Pb substituting for Cd (next to 8 Cd and 2 Sb) in Cd6SnSb (P4/mmm) (16.7% Pb) was studied in r2SCAN, where its average distance from the dopant site to its 10 nearest neighbors equals 3.276 Å.
A neutral missing oxygen atom (site 4 of 4) in Mg<sub>5</sub>ZnO<sub>6</sub> (P-6m2) (36-atom simulation cell) was studied in PBE, where its calculated widest gap in the density of states around E<sub>F</sub> equals 2.289 eV and its calculated occupied-unoccupied gap equals 2.289 eV.
Within PBE, the (001) surface of MoPt2-type VPt2 (Immm) (16.8 Å film) is found to have an average distance from each atom to its closest neighbor of 2.702 Å, a separation of the film's two opposite outermost atomic planes of 15.28 Å and a separation of the closest pair of atoms of 2.697 Å.
marcasite LiO2 (Pnnm) was studied in PET-OMat-S (machine-learned potential), where its atomic volume equals 9 A^3/atom. Experiment gives it a volume of 9.61 Å³/atom (diffraction).